Calculated properties

## Ni (Fm-3m)
PBE results
density of states within about 0.2 eV of the Fermi level: 1.596 states/eV per atom
mean Fermi velocity: 2.924 10⁵ m/s
spin polarisation near the Fermi level: -78.57 %
largest spin moment on one atom: 0.650 μB
shear modulus (Hill average): 94.88 GPa
Young's modulus (Hill average): 245.5 GPa
observed: ordered moment = 0.6 μB (for Ni, reduced to saturation at 0 K), shear modulus = 80 GPa, Young's modulus = 210 GPa (approximate)

## Pb3Zr2HfO9 (Pm)
MACE-MPA-0 (machine-learned potential) results
energy of formation: -2.63 eV per atom

## tetragonal BiOBr (P4/nmm)
PBE+D3(BJ) results
lowest optical phonon at the zone centre (negative if imaginary): 64.24 cm⁻¹
mean electronic relative permittivity: 6.729
long-wavelength refractive index (mean over directions): 2.594
birefringence (extraordinary less ordinary index): -0.382
observed: BiOBr (layered BiOBr, P4/nmm): refractive index = 2.2 (nanostructure, at 1550 nm, in the basal plane, spectral ellipsometry)

## Sc5YN6 (P2/m)
SevenNet-l3i5+D3(BJ) (machine-learned potential) results
volume: 11.8 Å³ per atom